Q: What does r²SCAN+rVV10 give for monoclinic Hg3SeF4 (Cc, #9)?
A: The energy of formation is -1.3 eV/atom.

Q: What does Boltzmann equation in the hybrid HSE06 give for 2H-zinc sulfide?
A: The share of the lattice thermal conductivity that is tunnelling between modes at 300 K by the Boltzmann equation in HSE06 is 0.20 %, the ratio of the best direction's lattice thermal conductivity to the worst's at 300 K by the Boltzmann equation in HSE06 is 1.03, the lattice thermal conductivity in HSE06 at 300 K in the worst direction is 35.5 W/(m K), the mean width of the phonons, as a share of their frequency, at 300 K by the Boltzmann equation in HSE06 is 1.92 % and the mean lattice thermal conductivity at 300 K by the Boltzmann equation in HSE06 is 35.85 W/(m K).
In experiments on ZnS (F-43m), the thermal conductivity is 18.6 W/(m K) (polycrystal, 99.99% dense, 300 K, steady-state longitudinal heat flow).

Q: What does HSE06 hybrid DFT give for tetragonal Rb2NaMnF6 (I4/mmm, #139)?
A: The calculated band gap is 3.6 eV.

Q: What does r2SCAN meta-GGA give for hexagonal Li8TiO6 (P63cm, #185)?
A: The net moment is 0.0 μB/atom.

Q: What does DD-RSH-CAM give for anticotunnite lithium oxide?
A: The calculated band gap is 9.7 eV.
Measurements on Li2O (Fm-3m) find a band gap of 8.0 eV.

Q: What does HSE06 hybrid DFT give for CuGaCl4 (P-42c)?
A: The calculated least direct gap is 3.86 eV.

Task: estimate the r2SCAN meta-GGA result for orthorhombic Rb2AgNbSe4 (Fddd, #70).
Answer: electron mass in the lightest direction 2.01 mₑ, electron mass in the heaviest direction 7.35 mₑ, electrons' distance to the next band at their edge 0.07 eV, electrons' least distance to the next band, among the states near their edge 0.00 eV, distance from the electrons' edge to the other spin's 0.00 eV and hole mass in the lightest direction 0.80 mₑ

Task: estimate the r²SCAN+rVV10 result for the (120) face of wurtzite-derived zinc silicon nitride.
Answer: surface energy 2.5 J/m2

Task: estimate the G₀W₀@r²SCAN result for tetragonal Ga2GeSe (I-42d, #122).
Answer: complexity factor of the holes by G0W0 1.8, hole mass by G0W0, in the lightest direction 0.60 mₑ, hole mass by G0W0, in the heaviest direction 0.62 mₑ, assured complexity factor of the holes by G0W0 1.8 and assured density-of-states mass of the holes by G0W0 0.89 mₑ

Q: What does r2SCAN meta-GGA give for Sc4PtGa3 (Im-3m)?
A: The energy of formation is -0.8 eV/atom.

Task: estimate the r2SCAN meta-GGA result for tetragonal IrGa4Al (I4/mcm, #140).
Answer: net moment 0.0 μB/atom

Q: What does r²SCAN+U give for LiCrP2O7 (P21)?
A: The shear modulus is 55 GPa and the Young's modulus is 133 GPa.

Task: estimate the HSE06 hybrid DFT result for rhombohedral TiSn(BO3)2 (R-3, #148).
Answer: calculated least direct gap 3.23 eV

Task: estimate the r2SCAN meta-GGA result for the (100) face of bcc chromium.
Answer: surface energy 2.4 J/m2
In experiments on Cr (bcc, Im-3m), the mean surface energy is 2.2 J/m².

Q: What does r²SCAN+rVV10 give for tetragonal ZrTa2N (P4/nmm, #129)?
A: The plasma frequency along a is 4.95 eV, the plasma frequency along b is 4.95 eV, the plasma frequency along c is 3.85 eV and the highest plasma frequency of any direction is 4.95 eV.

Task: estimate the r2SCAN meta-GGA result for orthorhombic Y6CdSi2 (Immm, #71).
Answer: bulk modulus 61 GPa

Task: estimate the r2SCAN meta-GGA result for Sc2Cu5Ga3 (R-3m).
Answer: calculated band gap 0.0 eV

Task: estimate the HSE06 hybrid DFT result for rhombohedral NaHoSe2 (R-3m, #166) (remark: 4f levels left out).
Answer: calculated least direct gap 3.74 eV and calculated band gap with spin-orbit coupling 2.52 eV

Task: estimate the r2SCAN meta-GGA result for Cu3SI2 (Imm2).
Answer: shear modulus 18 GPa and Young's modulus 48 GPa

Task: estimate the PBE0 result for rock-salt CaTe (Fm-3m) (remark: without LO-TO splitting).
Answer: top optical phonon 155 cm-1

Task: estimate the HSE06 hybrid DFT result for orthorhombic Cs2HfO3 (Cmcm, #63).
Answer: calculated least direct gap 5.45 eV

Task: estimate the r2SCAN meta-GGA result for YAg4Al2 (I4/mmm).
Answer: net moment 0.0 μB/atom

Task: estimate the strained cells' stresses (r²SCAN) result for monoclinic aluminum tantalate (AlTaO4) (C2/m, #12).
Answer: longitudinal modulus, as AMSET was given it 321 GPa

Q: What does r²SCAN+rVV10 give for the (213) face of tetragonal In2PbTe (I-42d, #122)?
A: The surface energy is 0.4 J/m2.

Task: estimate the Boltzmann equation in r²SCAN+rVV10, with Zn's mass set to 112.4 result for tetragonal CuZn2GaTe4 (I-42m, #121) (temperature: 300, mass of: Zn, mass: 112.4).
Answer: share of the lattice thermal conductivity that is tunnelling between modes at 300 K by the Boltzmann equation in r2SCAN, with one element's mass changed 1.14 %, share of the heat-carrying phonons' scattering that is by four-phonon collisions at 300 K by the Boltzmann equation in r2SCAN, with one element's mass changed 14.7 %, free path beyond which half of the heat is carried at 300 K by the Boltzmann equation in r2SCAN, with one element's mass changed 187.0 nm, lattice thermal conductivity along a at 300 K by the Boltzmann equation in r2SCAN, with one element's mass changed 10.03 W/(m K), lattice thermal conductivity along b at 300 K by the Boltzmann equation in r2SCAN, with one element's mass changed 10.03 W/(m K) and lattice thermal conductivity along c at 300 K by the Boltzmann equation in r2SCAN, with one element's mass changed 9.39 W/(m K)

Task: estimate the HSE06, with r²SCAN's spin-orbit correction result for Zr3WN6 (Cmc21).
Answer: calculated band gap in the photodiode 2.59 eV

Task: estimate the Eliashberg theory (on r²SCAN's linear response, with PBEsol's spin-orbit correction) result for orthorhombic BiIn2Se4 (Imma, #74).
Answer: coherence length without defects in r2SCAN, with any correction for spin-orbit coupling 60 nm, product of λ and the phonons' mean square energy in r2SCAN, with any correction for spin-orbit coupling 111 meV² and logarithmic mean energy of the phonons that couple 6.7 meV

Task: estimate the r²SCANh result for Cu2SnSeS2 (Cmc21).
Answer: volume 21 Å³/atom

Task: estimate the r²SCAN, with independent particles result for SrIrIn2 (Cmcm).
Answer: film's extinction coefficient k at 193 nm 1.69 and film's refractive index n at 193 nm 1.37

Task: estimate the HSE06, on the structure from r²SCAN, of the electrons alone, at long wavelengths result for trigonal GeSi3O8 (P3221, #154).
Answer: birefringence in HSE06 0.011 and refractive index in HSE06 1.565

Task: estimate the Meep, on r²SCAN with the gap of HSE06 result for double perovskite calcium orthotellurate.
Answer: efficiency of a flat lens's zone at 532 nm 18.1 %

Task: estimate the r2SCAN meta-GGA result for monoclinic Hf2V2C3 (C2/m, #12).
Answer: density 9.73 g/cm³, energy above competing phases 25 meV/atom, cohesive energy 7.26 eV/atom and states at Fermi level 0.37 per eV per atom